Calculated properties

Compound	Space group	Case	experiment	Functional	Remark	Calculated widest gap in the density of states around E$_{F}$ [eV]	Calculated E$_{LUMO}$ − E$_{HOMO}$ [eV]
Ta$_{2}$O$_{5}$	Cmmm	Nb dopant on a Ta site, site fraction 1/8	undoped Ta2O5 (phase not stated): band gap 4.2 eV (300 K)	PBE0@PBE	-	4.589	4.589
WSeS	P-1	-	WSeS (P3m1): optical gap 1.89 eV (film, 1 layer, 4 K, reflectance contrast and photoluminescence)	rev-vdW-DF2	-	0.849	0.849
orthorhombic Cd$_{2}$SnO$_{4}$	-	-	-	LDA	-	0.397	0.397
SrTiO$_{3}$	Cm	biaxially strained by +0.75% in the (11$\bar{2}$0) plane	unstrained SrTiO3 (cubic perovskite, Pm-3m): band gap 3.1 eV	HSE03	-	3.322	3.322
KBa$_{4}$Sb$_{3}$O	Fmmm	La dopant on a Ba site, site fraction 1/16	-	LDA	doubtful: the moment doesn't fit the electron count, so bands are partly filled on this k-mesh	0.733	0.000
spinel CdIn$_{2}$O$_{4}$	Fd$\bar{3}$m	-	-	PBE0@PBE	-	2.984	2.984
CaCuF$_{4}$	I4/mcm	-	-	revPBE+D3	-	3.570	1.046
ordered W$_{0.25}$Mo$_{0.75}$Te$_{2}$	Imm2	-	-	rVV10	-	0.716	0.716